{"compound": "C14 Mn2Sc", "space_group": "P63/mmc, hexagonal", "method": "DFT (PBEsol)", "lattice parameter along the a axis [angstrom]": 4.821, "length of lattice vector c [angstrom]": 7.978, "expt.": "a = 5.033, c = 8.278 Å (MgZn2 type (C14))"}
{"compound": "orthorhombic BrCdHgS", "space_group": "Cmmm, orthorhombic", "method": "PBE0", "lattice parameter along the a axis [angstrom]": 9.739, "b [angstrom]": 17.089, "length of lattice vector c [angstrom]": 5.465}
{"compound": "cubic FeCr2O4 (iron chromite)", "space_group": "Fd-3m, cubic", "method": "MS2", "lattice parameter along the a axis [angstrom]": 8.351, "expt.": "a = 8.38 Å (spinel)"}
{"compound": "AlB2-type zirconium diboride", "method": "r2SCAN+rVV10", "lattice parameter along the a axis [angstrom]": 3.164, "length of lattice vector c [angstrom]": 3.544, "expt.": "a = 3.169, c = 3.532 Å (C32)"}
{"compound": "Ti2SnC MAX phase", "space_group": "P63/mmc", "method": "MS2", "lattice parameter along the a axis [angstrom]": 3.162, "length of lattice vector c [angstrom]": 13.732, "expt.": "a = 3.163, c = 13.675 Å"}
{"compound": "orthorhombic GdS3Sc", "space_group": "Pnma, orthorhombic", "method": "DFT (r2SCAN)", "lattice parameter along the a axis [angstrom]": 7.055, "b [angstrom]": 9.525, "length of lattice vector c [angstrom]": 6.418, "expt.": "a = 7.036, b = 9.457, c = 6.383 Å (diffraction, on the paper's own axes)"}
{"compound": "hexagonal Na2O2 (sodium peroxide)", "space_group": "P-62m, hexagonal", "method": "r2SCAN+rVV10", "lattice parameter along the a axis [angstrom]": 6.130, "length of lattice vector c [angstrom]": 4.413, "expt.": "a = 6.22, c = 4.47 Å"}
{"compound": "HgCl2", "space_group": "Pnma", "method": "r2SCAN+D4", "lattice parameter along the a axis [angstrom]": 12.737, "b [angstrom]": 5.930, "length of lattice vector c [angstrom]": 4.317, "expt.": "a = 12.776, b = 5.986, c = 4.333 Å (on the paper's own axes)"}
{"compound": "CsCl-type AuTm", "space_group": "Pm-3m, cubic", "method": "DFT (PBEsol)", "lattice parameter along the a axis [angstrom]": 3.496, "expt.": "a = 3.516 Å (diffraction)"}
{"compound": "antiferroelectric orthorhombic lead hafnate", "method": "rev-vdW-DF2", "lattice parameter along the a axis [angstrom]": 5.862, "b [angstrom]": 11.758, "length of lattice vector c [angstrom]": 8.205, "expt.": "a = 5.84, b = 11.706, c = 8.175 Å (diffraction, on the paper's own axes)"}
{"compound": "wurtzite cadmium selenide", "space_group": "P63mc, hexagonal", "method": "hybrid DFT (HSE06)", "lattice parameter along the a axis [angstrom]": 4.349, "length of lattice vector c [angstrom]": 7.085, "expt.": "a = 6.05 Å"}
{"compound": "tetragonal GeLi2PbS4", "space_group": "I-42m, tetragonal", "method": "revPBE", "lattice parameter along the a axis [angstrom]": 6.580, "length of lattice vector c [angstrom]": 8.172, "expt.": "a = 6.522, c = 7.76 Å"}